When Bi2Te3-type In2Te3 in R-3m is calculated with G0W0 from HSE06 with spin-orbit coupling, the signed inversion gap at the G0W0 level (negative when bands are inverted) is -0.26 eV and the energy margin of the topological classification (G0W0) is 0.26 eV.
Experiment gives NiFe2O4 (trevorite, Fd-3m) a bulk modulus of 182.3 GPa (adiabatic, ultrasonic). When B-site ordered inverse spinel nickel ferrite in P4₁22 is calculated with r2SCAN+U, the compression modulus is 198 GPa.
We ran r2SCAN+rVV10 on TlSeS(100) surface in C2 and found that its valence band maximum below the vacuum level is 4.95 eV.
When MgSiAsP(102) surface in I2₁2₁2₁ is calculated with DFT (r2SCAN), the surface energy σ is 0.82 J/m².
When Sc₃HgN in Pm3̄m is calculated with hybrid DFT (HSE06), the calculated energy gap is 0.00 eV.
We ran r2SCAN+rVV10 on Hf₃Bi₂Sb(041) surface in Cmcm and found that its surface energy σ is 1.14 J/m².
When UZrC2 in R-3m is calculated with DFT (r2SCAN), the compression modulus is 167 GPa.
As measured, Li2WO4 (C2/c) has a volume of 10.36 Å³/atom (diffraction). We ran the RPA on the volume (on r2SCAN's orbitals) on Li2WO4-IV in C2/c and found that its equilibrium volume V0 within the random phase approximation (RPA) is 10.19 Å³ per atom.
When LiCaLaH₆ in P3 is calculated with the RPA on a reaction (on r2SCAN's orbitals, with some energies from r2SCAN) (remark: from its rivals), the RPA mean reaction energy for full H₂ release is 1.75 eV per molecule.
We ran DFT (r2SCAN) on Heusler ScAu₂Al and found that its magnetic moment is 0.00 μB/atom.
We ran DFT (r2SCAN) on NbMo₂O₆ in P4₂/mnm and found that its formation energy is -2.30 eV atom⁻¹.
When neodymium carbodiimide in C2/m is calculated with DFT (r2SCAN), the compression modulus is 99 GPa.
When Fe₁₁Si₅ in Pm3̄m is calculated with OFR2, the average volume per atom is 10.4 Å³ per atom.
When ZnTa2N4 in Fd-3m is calculated with hybrid DFT (HSE06), the magnetic moment is 0.00 μB/atom.
We ran hybrid DFT (HSE06) on K2MgF4 in I4/mmm and found that its calculated energy gap is 8.83 eV.
We ran DFT (r2SCAN) on chalcopyrite lithium gallium telluride(110) surface in I4̄2d and found that its surface energy σ is 0.33 J/m².
We ran DFT (r2SCAN) on Ca₃MgO₄(201) surface in Cmmm and found that its valence band maximum below the vacuum level is 4.31 eV.
As measured, YScO3 (Pnma) has a density of 4.931 g/cm³ (perovskite, from unit-cell volume). We ran DFT (r2SCAN) on perovskite yttrium scandate and found that its ρ is 4.93 g/cm³, its signed distance to the hull of all other phases (positive above) is 15 meV per atom and its cohesive energy per atom is 7.17 eV atom⁻¹.
When SrCa₂Ti₂O₇ in Cmc2₁ is calculated with DFT (r2SCAN), the average volume per atom is 12.2 Å³ per atom.
When Fe₃Pd₅ in Cmmm is calculated with the RPA on formation and cohesion (on r2SCAN's orbitals), the RPA atomization energy per atom is 4.05 eV atom⁻¹ and the RPA energy of formation ΔEf is -0.236 eV atom⁻¹.
When Fe4Al3Si in P4/mmm is calculated with DFT-PBEsol (remark: the magnetic order is undecided), the magnetic moment is 0.21 μB/atom.
We ran DFT (r2SCAN) on Ag₂AlBSe₄ in I4̄ and found that its magnetic moment is 0.00 μB/atom.
We ran hybrid DFT (HSE06) on Ag2CuPSe4 in I-4 and found that its calculated smallest direct band-gap energy Eg,dir is 1.28 eV and its calculated Eg (with SOC) is 1.21 eV.
We ran DFT (r2SCAN) on ZnGaPS in R3m and found that its modulus of rigidity is 47 GPa and its Young's modulus (Y) is 118 GPa.